DFT results

Compound & Symmetry & Case & lab value & Method & Remark & Result \\
\hline
O2 Sr1 Zn1 & No. 62 & - & - & r²SCAN & - & ΔHf -2.32 eV per atom \\
Ca1 Mn4 O5 & No. 2 & - & - & r²SCAN+U, Reuss's bound at 300 K & - & r2SCAN+U Reuss bulk modulus BR at 300 K 140.4 GPa \\
B2 K1 Li11 O16 P6 & No. 44 & - & - & r²SCAN & - & computed Kane energy EP of the lowest direct interband transition 0.01 eV \\
ordered SiTe0.5S1.5 & No. 4 & - & - & HSE & - & computed minimum direct band gap 3.04 eV; computed Eg^SOC 2.93 eV \\
Ta2CuZn3 & P63/mmc & (10-11) surface & - & r²SCAN & - & WF 4.29 eV \\
CsBi(CO3)2 & P21 & - & - & HSE & relaxed again to an a axis 14% longer than its try's & HSE06 frequency of the strongest IR mode 1376 cm⁻¹; ω_max(Γ) in HSE06 without LO-TO splitting 1616 cm⁻¹ \\
NaCoO2 & Pna21 & - & - & r²SCAN+U & - & atomic volume 13.3 Å³/atom \\
Al2 Li1 Pt1(110) & No. 225 & - & - & r²SCAN & - & WF 3.73 eV \\
As1 Ge5 In5 P4 Si5 & No. 31 & - & - & DD-RSH-CAM with spin-orbit coupling & - & computed band gap 1.22 eV \\
triclinic CoV2O6 & - & temperature: 300 & - & Boltzmann equation in PET-OMat, on a structure that the potential relaxed and DFT didn't & without scattering by spins & κL along b at 300 K (BTE, MLIP) 3.43 W/(m·K); κL,c(300 K) from MLIP + phonon BTE 3.00 W/(m·K) \\
NaH & P63/mmc & - & NaH (Fm-3m): highest zone-centre phonon = 500.3 cm⁻¹ (powder, zone-centre TO phonon) & HSE & - & ω_max(Γ) in HSE06 without LO-TO splitting 919 cm⁻¹; IR intensity of the strongest mode (HSE06) 1870 km/mol per formula unit; total IR intensity per unit volume (HSE06) 101.24 km/mol per Å³; fraction of the total IR intensity in the strongest line (HSE06) 66 %; HSE06 frequency of the most intense IR mode 499 cm⁻¹ \\
TaBeB & P-6m2 & - & - & r²SCAN & - & total magnetic moment per atom 0.00 μ_B/atom \\
As3 Na1 Sn4(10-14) & No. 166 & - & - & r²SCAN & - & surface energy σ 0.33 J/m2 \\
O6 U1 W1 & No. 14 & - & - & r²SCAN+U & - & bulk modulus 19 GPa \\
Gd3 Nb1 O7 & No. 40 & - & - & PBEsol, on the structure from r²SCAN & - & ion-clamped dielectric constant 5.20 \\
T2-MgAl2C2 & P-3m1 & - & - & r²SCAN & - & computed band gap 2.12 eV \\